ZrCu<sub>2</sub>Cd in Fm-3m, #225 was studied in MACE-MPA-0 (machine-learned potential), where its incompressibility equals 113 GPa.
Sc3Al2N5 in I4/mmm was studied in MACE-MPA-0 (machine-learned potential), where its incompressibility equals 203 GPa.
Experiment gives AlN (P63mc) a bulk modulus of 208 GPa (wurtzite). wurtzite AlN was studied in DFT-PBEsol, where its incompressibility equals 202 GPa.
PbSi<sub>5</sub>C<sub>6</sub> in P3m1, #156 was studied in GFN1-xTB (tight binding), where its incompressibility equals 184 GPa.
RbMnSb in P4/nmm (on the lattice of CsMnSb) was studied in DFT-PBEsol, where its incompressibility equals 8 GPa.
wurtzite SiGe was studied in GFN1-xTB (tight binding), where its incompressibility equals 76 GPa.
Within MACE-MPA-0 (machine-learned potential), Pt<sub>5</sub>NiGe<sub>2</sub>Si in Pm, #6 is found to have an incompressibility of 176 GPa.
FeCoNi<sub>2</sub> in P-3m1, #164 was studied in EAM (force field), where its incompressibility equals 163 GPa.
Within MACE-MPA-0 (machine-learned potential), Rb<sub>5</sub>AuSb<sub>2</sub> in R-3m, #166 is found to have an incompressibility of 16 GPa.
GaYN2 in P3m1 was studied in SevenNet-0+D3(BJ) (machine-learned potential) (remark: doubtful: it relaxed to a cell whose proportions differ from the given one's by over 8%), where its incompressibility equals 123 GPa.
In the lab, SnO2 (Pbcn) shows a bulk modulus of 199 GPa (powder, X-ray diffraction in a diamond anvil cell). α-PbO2-type SnO<sub>2</sub> was studied in optB88-vdW, where its incompressibility equals 153 GPa.
As measured, GaP (F-43m) has a bulk modulus of 88.8 GPa. GaP in R-3m, #166 was studied in GFN1-xTB (tight binding), where its incompressibility equals 60 GPa.
Within PET-MAD-S 1.6 (machine-learned potential), HfMoCN in P3m1, #156 is found to have an incompressibility of 268 GPa.
Within MACE-MPA-0 (machine-learned potential), In<sub>2</sub>GaP<sub>3</sub> in Cc, #9 is found to have an incompressibility of 72 GPa.
When Ti (hcp, P63/mmc) is measured, the bulk modulus is 108 GPa. face-centered cubic Ti was studied in RPBE, where its incompressibility equals 104 GPa.
KYSn<sub>2</sub>O<sub>6</sub> in P4/mmm, #123 was studied in MACE-MPA-0 (machine-learned potential), where its incompressibility equals 153 GPa.
Within SevenNet-0 (machine-learned potential), MnVAs<sub>2</sub> in P-3m1, #164 is found to have an incompressibility of 84 GPa.
Within MEAM (force field), Fe<sub>4</sub>CoNi<sub>3</sub> in I4/mmm, #139 is found to have an incompressibility of 192 GPa.
Within MACE-MPA-0 (machine-learned potential), K<sub>2</sub>TaBiO<sub>6</sub> in P4/mmm, #123 is found to have an incompressibility of 111 GPa.
half-Heusler YPdBi in F-43m was studied in DFT-PBE, where its incompressibility equals 79 GPa.
Measurements on PbTiO3 (P4mm) find a bulk modulus of 81.56 GPa. Within SevenNet-0 (machine-learned potential), cubic PbTiO<sub>3</sub> in Pm-3m, #221 is found to have an incompressibility of 170 GPa.
Sn2PbSeTe2 in P3m1 was studied in DFT-PBE, where its incompressibility equals 31 GPa.
GaAlPSb in R3m, #160 was studied in SevenNet-l3i5 (machine-learned potential), where its incompressibility equals 54 GPa.
Within SevenNet-l3i5 (machine-learned potential), Ga<sub>6</sub>AlP<sub>2</sub>As<sub>5</sub> in Cm, #8 is found to have an incompressibility of 65 GPa.